First-principles data

When Ni20B6Sn3 [Fm-3m] ([111] axis strained uniaxially by +1.5%) is calculated with r²SCAN, the volume is 10.3 Å3/atom. In experiments on unstrained Ni20B6Sn3 (Fm-3m), the volume is 10.26 Å³/atom (diffraction).
We ran PBE on ordered Mg1.5Cd0.5CoTe3 [Pm] and found that its DOS near EF (about ±0.4 eV) is 0.450 states/eV per atom, its spin polarization ratio near the Fermi energy is -41.07 % and its largest local spin magnetic moment μ_spin is 2.125 μ_B.
When ordered SnS0.5Te0.5 [Cm] is calculated with PET-MAD-S 1.6 (machine-learned potential), the volume is 29.4 Å3/atom.
When ordered CsSnCl1.5Br1.5 [Pmm2] ((001) biaxial strain, ε = -2.4%) is calculated with PET-OMAD-S (machine-learned potential), the ΔE vs. the undeformed cell is 5.055 meV/atom and the mean in-plane stress (negative in compression) is -0.956 GPa.
When Ba3SrTaNbO9 [P3m1] is calculated with PBEsol, the ΔHf is -3.04 eV per atom.
When MnFe4SiP2 [I4/mcm] is calculated with PBE, the net magnetic moment μ is 1.03 Bohr magnetons per atom.
When TiSi3O8 [P3] is calculated with rigid-ion Morse (force field), the volume is 17.9 Å3/atom.
When CoP [Fm-3m] is calculated with LAK (remark: doubtful: it includes the strain energy of another functional's geometry), the ΔHf is 0.25 eV per atom. Experimentally, CoP (Pnma) has a formation enthalpy of -34 kcal/mol (298 K).
When VO [I4/mmm] (at 4 GPa) is calculated with PBE, the relative change in volume ΔV/V0 is -2.092 %.
When Cu4In3GaO8 [P-3m1] (-0.75% biaxial strain in the (0001) plane) is calculated with PBEsol, the volume is 12.9 Å3/atom.
We ran MACE-MPA-0+D3(BJ) (machine-learned potential) on Hf3Si3N8 [R3] and found that its incompressibility is 169 GPa.
We ran r²SCAN on delta3-MoN ([0001] axis strained uniaxially by -3%) and found that its average transverse strain is 1.096 %.
When Ca3BN3 [P4/mmm] is calculated with PBE, the calculated smallest direct gap is 0.598 eV.
When Ba2HfPbO6 [P4/mmm] is calculated with MACE-MPA-0 (machine-learned potential), the incompressibility is 127 GPa.
When rock-salt CsCl [Fm-3m] is calculated with RPBE, the volume is 48.8 Å3/atom. As measured, it has a volume of 43.24 Å³/atom (diffraction).
We ran PET-OMat-S+D3(BJ) (machine-learned potential) on ordered WS0.75SeTe0.25 [P3m1] (at 1 GPa) and found that its volume is 19.2 Å3/atom.